Simulation summary

- Pt6Ge2Si (space group #189): GGA-PBEsol crystallographic density D_x 16.64 g/cm3, ⟨d_NN⟩ 2.475 Å, lattice parameter a 6.605 Å, c-axis lattice parameter 3.549 Å, mean first-shell distance at the Pt site 2.804 Å
- MnRuNiGa (space group I-4m2): GGA-PBEsol magnetic moment per atom 1.0 μB per atom
- arsenopyrite-type FeAsTe, ε_[010] = -3%, uniaxial: r2SCAN meta-GGA (remark: without LO-TO splitting) ω_max(Γ) 337 1/cm
- Ti2Bi (space group I4/mmm): HSE06 hybrid DFT formation energy from the elements -0.2 eV per atom
- InGaSb2 (indium gallium antimonide) (space group #129): HSE06 hybrid DFT density of states N(E) averaged over approximately E_F ± 0.4 eV 0.350 states/eV per atom
- Au2GeS3 (space group #36): r2SCAN meta-GGA (remark: doubtful: two programs disagree under PBEsol) lattice parameter a 12.35 Å
- ScInN2 (scandium indium nitride) (space group #166): GGA-PBEsol elastic stiffness c13 101.6 GPa, elastic stiffness c33 358.1 GPa, elastic stiffness c44 85.69 GPa, Poisson's ratio (Voigt–Reuss–Hill average) 0.263, longitudinal sound speed in the polycrystalline material 7.219 km s⁻¹, polycrystalline transverse sound velocity 4.095 km s⁻¹
- Eu2FeH6 (europium iron hydride) (space group #225), under biaxial strain of -0.5% in the (001) plane: GGA-PBEsol calculated band-gap energy 0.0 eV
- LiTiRuAs (lithium titanium ruthenium arsenide) (space group #216): AM05 calculated direct band gap 1.333 eV
- ZnTaN2 (zinc tantalum nitride) (space group #141): r2SCAN meta-GGA density of states N(E) averaged over approximately E_F ± 0.2 eV 0.209 states/eV per atom
- LiHfRhSn intermetallic (space group #216): HSE06 hybrid DFT calculated direct band gap 2.360 eV, harmonic average of the effective mass of holes over crystal directions 0.517 m_0
- BaSrPtSi (barium strontium platinum silicide) (space group #160), lattice parameters set to BaSrPtGe values: GGA-PBEsol (remark: doubtful: two programs disagree under PBEsol) c-axis Drude plasma frequency 0.386 eV, ρλ along the c-axis 391.4 10⁻¹⁶ Ω m²
- ZnHgO2 (zinc mercury oxide) (space group #15), under biaxial strain of -4.5% in the (001) plane: GGA-PBEsol (remark: doubtful) average ε_∞ 7.218, isotropically averaged refractive index n(λ → ∞) 2.687
- Ta2VPt intermetallic (space group #123): r2SCAN meta-GGA atomic volume 16 Å^3/atom
- BaZrP2 (barium zirconium phosphide) (space group #166): GAM density of states N(E) averaged over approximately E_F ± 0.2 eV 0.143 states/eV per atom
- Ga2InSbAs2 (space group #8): PET-OMat-S (machine-learned potential) (remark: without LO-TO splitting) ω_max(Γ) 241 1/cm
- HfV3P2 (hafnium vanadium phosphide) (space group #107), under biaxial strain of +1.5% in the (110) plane: GGA-PBEsol atomic volume 14 Å^3/atom
- MoNi2Ga intermetallic (space group #123), lattice parameters set to MoNi2Al values: GGA-PBEsol basal-plane ρ_e-ph at room temperature 16.61 μΩ-cm, phonon-limited resistivity along the c axis at room temperature 20.76 μΩ-cm, EPC constant λ 0.511, electronic mean free path at room temperature 5.054 nm
- PdPt intermetallic (space group #166): PET-OMat-S (machine-learned potential) wavenumber of the lowest-lying optical phonon at the Brillouin zone centre (negative if imaginary) 49.34 1/cm
- KBiZr2O6 (space group P4mm), on the lattice of KBiTi2O6: HSE06 hybrid DFT (remark: doubtful: it relaxed to a cell whose proportions differ from the given one's by over 8%) wavenumber of the lowest-lying optical phonon at the Brillouin zone centre (negative if imaginary) -57.39 1/cm
- In2NP (space group #156), under biaxial strain of +0.75% in the (0001) plane: SevenNet-0+D3(BJ) (machine-learned potential) atomic volume 20 Å^3/atom
- Sc6Co3In2Ga intermetallic (space group #65): PBEsol+DMFT largest paramagnetic-state d-shell local moment at long times 0.456 μ_B, largest instantaneous d-electron local moment 1.476 μ_B, quasiparticle mass enhancement 1.603
- Cs2KAsF6 (space group Fm-3m): HSE06+BSE E_b (lowest direct exciton) 1.440 eV, lowest bright exciton energy 4.563 eV, n(589 nm) with excitonic effects 1.652
- Cs3Rb5Se4 (cesium rubidium selenide) (space group #6), lattice parameters set to Cs3Rb5Te4 values: HSE06 hybrid DFT calculated band-gap energy 2.2 eV
- orthorhombic perovskite NbKO3, under biaxial strain of -2.4% in the (001) plane: r2SCAN meta-GGA (remark: without LO-TO splitting) ω_max(Γ) 645 1/cm; vs experimental value: unstrained NbKO3 (orthorhombic perovskite, Amm2): highest zone-centre phonon = 600 cm⁻¹ (ceramic, 300 K, Raman)
- Ti3Pt3Ge2C (space group I-4m2): TASK harmonic average of the effective mass of holes over crystal directions 0.506 m_0
- Cd2GeSiAs4 (space group I-4), at 3 GPa: HISS atomic volume 23 Å^3/atom
- Nb2Tl intermetallic (space group #139): RPA@r2SCAN formation energy from the elements 0.2 eV per atom
- stannite-type CuMn2InSe4 (space group I-42m), -2.25% biaxial strain in the (001) plane: B3LYP (remark: without LO-TO splitting) ω_max(Γ) 215 1/cm
- Pb4SSe2Te (space group #10): r2SCAN meta-GGA wavenumber of the lowest-lying optical phonon at the Brillouin zone centre (negative if imaginary) -49.00 1/cm
- GeN (space group #58): r2SCAN meta-GGA (remark: doubtful: two programs disagree under PBEsol) formation energy from the elements 0.0 eV per atom
- Au2Pd2Sr2Si3Ge (space group #5): GGA-PBEsol atomic volume 19 Å^3/atom